DFT results

zinc-blende cadmium(II) telluride, -1% uniaxial deformation along [001]
functional: PBE
atomic volume: 36.4 A^3/atom
observed: unstrained CdTe (F-43m): volume 34.01 Å³/atom (diffraction)

Ca2AsF [P-3m1]
functional: PBE
computed Eg (direct): 0.223 eV

InSc₆YN₈ [C2/m]
functional: PET-OMat-S (machine-learned potential)
remark: without LO-TO splitting
highest Γ-point phonon frequency: 616 cm-1

moncheite (platinum ditelluride)
functional: LDA (VWN)
density of states within about 0.2 eV of the Fermi energy: 0.424 states/eV per atom
average electron speed at the Fermi level: 6.021 10⁵ m/s

In₃ScN₄ [Pm3̄m], +2.4% strain along [111], no Poisson relaxation
functional: PBE0
remark: doubtful: the step to a band edge, which was taken from another method's bands, may not hold here
computed Eg: 1.46 eV

VInCa₂O₆ [C2/m]
functional: PBE+U
a-axis lattice constant: 9.538 Å
b lattice parameter: 5.587 Å
lattice constant c: 5.576 Å
interaxial angle β in the conventional cell: 124.4 degrees

Mo₃ReS₈ [Imm2]
functional: LDA
atomic volume: 16.7 A^3/atom

HfLiKN₂ [P4̄m2]
functional: PBE
a-axis lattice constant: 3.761 Å
lattice constant c: 6.194 Å
mass density: 4.786 g cm⁻³
average nearest-neighbor distance: 2.246 Å

Hg2SnS3 [P-3m1], on the lattice of Cd2SnS3
functional: PBEsol
lowest optical-branch frequency at the BZ center (negative for an imaginary mode): 39.45 cm-1

antiperovskite AlGd₃C, (001) biaxial strain, ε∥ = +1%, ε⊥ = 0
functional: LDA
remark: doubtful
density of states within about 0.2 eV of the Fermi energy: 0.522 states/eV per atom
DOS spin polarization near EF: -19.69 %

Ge₃Sn [P4̄m2], +2.4% uniaxial deformation along [110]
functional: PBE
average transverse strain: -0.652 %

AlBN₂ [Pmm2]
functional: r2SCAN+rVV10
atomic volume: 10.8 A^3/atom

Zr₂CoNaF₁₁ [C2/m]
functional: PBE
net spin moment: 0.20 Bohr magnetons per atom

Ni₇IrSi₈ [Cm]
functional: PBEsol
density of states within about 0.4 eV of the Fermi energy: 0.266 states/eV per atom

Pb2HfTiO6 [Fm-3m]
functional: PBEsol
remark: doubtful
effective mass of electrons: 0.76 m0

D022 niobium trialuminide [I4/mmm], +3.6% strain along [001], no Poisson relaxation
functional: PW91
density of states within about 0.2 eV of the Fermi energy: 0.150 states/eV per atom
strain energy: 16.21 meV atom⁻¹
σ (uniaxial, tension positive): 8.649 GPa